In3GaBr3 (indium gallium bromide) [Pm-3m] by PBE -> ρ 4.942 g/cm3, average nearest-neighbor distance 3.017 angstrom, unit-cell parameter a 6.034 angstrom, mean distance d_avg of the 6 nearest atoms from the In site 3.017 angstrom
BiSbO4 [Cmmm], +2.4% uniaxial strain along [001], other dimensions held by GLLB-SC -> calculated lowest direct bandgap 2.666 eV
NbMoIrAg intermetallic [Pmm2] by LDA (remark: doubtful) -> Fermi velocity averaged over the Fermi surface 3.740 10⁵ m/s
LiNaSiH6 [F-43m], +1% axial strain along [111] at fixed cross-section by HSE06@PBE -> calculated energy gap 2.48 eV
alpha-Ta5Si3, +1% isotropic strain within the (110) plane by PBEsol -> calculated energy gap 0.00 eV [observed: unstrained Ta5Si3 (I4/mcm): band gap = 0 eV (metallic, no gap)]
Ga5AlAs6 (gallium aluminum arsenide) [C222] by GFN1-xTB (tight binding) -> bulk modulus B_0 52 GPa
AuNdOS [P4/nmm] by PBEsol -> net magnetic moment μ 0.75 μB per atom
ZrWO4 [P4/mmm] by vdW-DF-cx -> mean density of states in a window of roughly ±0.2 eV centred on E_F 0.603 states/eV per atom
BiMn2ScO6 [R3], -2.4% biaxial strain in the (0001) plane by LDA -> net magnetic moment μ 0.80 μB per atom
WTiSi4 (tungsten titanium silicide) [C2/m] by LDA -> ρ 7.107 g/cm3, average nearest-neighbor distance 2.602 angstrom, unit-cell parameter a 8.542 angstrom, lattice constant b 3.162 angstrom, lattice constant c 6.420 angstrom, conventional unit-cell parameter β 112.0 deg
LuYNi4Si4 (lutetium yttrium nickel silicide) [C2/m], +1.5% isotropic strain within the (001) plane by PBE -> mean density of states in a window of roughly ±0.2 eV centred on E_F 0.624 states/eV per atom, energy relative to the unstrained structure 5.779 meV/atom, avg. in-plane stress (+ = tension) 3.891 GPa
SnSb2Te4, two-dimensional structure by HSE06 -> CBM depth below vacuum 4.14 eV
zincblende VN by PBE (remark: not the ground state; doubtful) -> formation enthalpy -0.86 eV per atom [observed: VN (cubic, Fm-3m): formation enthalpy = -217.1 kJ/mol (298 K)]
W2Rh2C [R-3m] by PET-OMAD-S (machine-learned potential) -> formation enthalpy -0.09 eV per atom
CsMoF3 [Pm-3m] by LDA -> mean density of states in a window of roughly ±0.2 eV centred on E_F 1.033 states/eV per atom
InAlAsSb [Pmm2] by SCAN -> calculated energy gap 0.23 eV
Mg2VO4 [Fd-3m], spins ferromagnetic by LAK -> maximum local spin moment 1.022 Bohr magnetons
alpha-Ge3N4, +1% isotropic strain within the (0001) plane by PBEsol -> cell volume per atom 12.6 Å³ per atom
Sb2O3 [P-3m1] by PBE+D3(BJ) -> average electron effective mass 0.22 m₀
HgAgAsS3 [Cc] by LDA -> formation enthalpy -0.24 eV per atom
ZrPtGe (zirconium platinum germanide) [F-43m], at a pressure of 4 GPa by PBE -> calculated lowest direct bandgap 1.896 eV
AlB3As4 [P-43m], -3% biaxial strain in the (001) plane by LDA (remark: doubtful: it includes the strain energy of another functional's geometry) -> energy relative to the unstrained structure 19.17 meV/atom
GaS (gallium sulfide) [P6_3mc], +1.12% shear deformation between [1-100] and [11-20] by PBE+D3(BJ) (remark: without LO-TO splitting) -> maximum zone-center phonon frequency (no LO-TO splitting) 358 1/cm [observed: unstrained GaS (β, P63/mmc): highest zone-centre phonon = 359.9 cm⁻¹ (298 K, A1g mode, Raman)]
In2SeS, two-dimensional structure, uniaxial strain ε_xx = +4.8%, x ∥ shortest lattice vector by HSE06@PBE -> calculated energy gap 1.91 eV
Al2InN3 (aluminum indium nitride) [Immm] by PBEsol -> Θ_D (elastic) 761.2 K
ScAlO3 [I4/mcm], at 4 GPa by WC -> cell volume per atom 9.2 Å³ per atom [observed: ScAlO3 (Pnma) at ambient pressure: volume = 9.30 Å³/atom (293 K, diffraction)]
RbLiTa2O6 (rubidium lithium tantalum oxide) [Amm2] by WC (remark: doubtful: it includes the strain energy of another functional's geometry) -> formation enthalpy -2.64 eV per atom
YNbO4 (yttrium niobium oxide) [P2_1], -3% isotropic strain within the (001) plane by r²SCAN -> directional harmonic mean hole mass ⟨1/m_h*⟩⁻¹ 1.740 m₀, energy relative to the unstrained structure 23.78 meV/atom, avg. in-plane stress (+ = tension) -10.49 GPa
Pb2FeNbO6 (lead iron niobium oxide) [P4/mmm] by revTPSS -> mean density of states in a window of roughly ±0.2 eV centred on E_F 0.298 states/eV per atom, spin polarization near E_F -39.62 %, maximum local spin moment 3.339 Bohr magnetons [observed: PbFe0.5Nb0.5O3 (alloy, rhombohedral perovskite, R3): ordered moment = 0.8 μB (polycrystal, for Fe, 77 K, neutron diffraction)]
TiMoCo4 [F-43m] by PET-OMat-S (machine-learned potential) (remark: without LO-TO splitting) -> maximum zone-center phonon frequency (no LO-TO splitting) 378 1/cm
PbBaTeSe [R3m], +0.5% uniaxial deformation along [0001] by PBE -> energy relative to the unstrained structure 0.087 meV/atom, σ (uniaxial, tension positive) 0.170 GPa
WSSe [R3m] by HSE06@PBE -> calculated energy gap 1.25 eV [observed: WSSe (R3m): optical gap = 1.84 eV (film, 1 layer, photoluminescence band centre)]